Rh2NiIn4 in I4/mmm; SevenNet-0 (machine-learned potential); mean atomic volume 18.7 Å3/atom
Si7C in Pmm2, -2.4% uniaxial strain along [010]; DFT (PBEsol); mean atomic volume 16.9 Å3/atom
Ni8Sn in I4/mmm, No. 139, -1.5% biaxial strain in the (001) plane; HSE03 (remark: doubtful); mean atomic volume 11.9 Å3/atom
GdPt5Al2 in I4/mmm, No. 139; DFT (PBEsol); mean atomic volume 15.7 Å3/atom
SiO2 in C2/m, No. 12; rigid-ion Morse (force field); mean atomic volume 8.8 Å3/atom [experimental value: SiO2 (P3121): volume = 12.58 Å³/atom (diffraction)]
WRh7 in Fm-3m, No. 225; DFT (PBEsol); mean atomic volume 13.7 Å3/atom
Au2PdIn in I4/mmm, No. 139; DFT (PBEsol); mean atomic volume 17.1 Å3/atom
ZnAgSb in P4/nmm, No. 129; DFT (PBEsol); mean atomic volume 19.8 Å3/atom
Cs2ZnCl4 in I4/mmm, No. 139; r2SCAN meta-GGA; mean atomic volume 31.1 Å3/atom
Fe2AlSi in P4/mmm, No. 123; r2SCAN meta-GGA; mean atomic volume 10.8 Å3/atom
BaMgCu2 in R-3m, No. 166; r²SCAN+rVV10+SOC; mean atomic volume 24.4 Å3/atom
Li2YInSeS3 in Pm; PET-OMat-S+D3(BJ) (machine-learned potential); mean atomic volume 19.4 Å3/atom
VMoSi3Ge in Cm, No. 8; DFT-LDA; mean atomic volume 13.1 Å3/atom
TaCu in P-6m2, No. 187; HSE12s+SOC; mean atomic volume 15.6 Å3/atom
BaNi2P2 in I4/mmm, No. 139; CHGNet 0.3.0 (machine-learned potential); mean atomic volume 18.5 Å3/atom
Ge5Si in P3m1, No. 156, -0.8% uniaxial strain along [0001]; r²SCAN-L; mean atomic volume 22.4 Å3/atom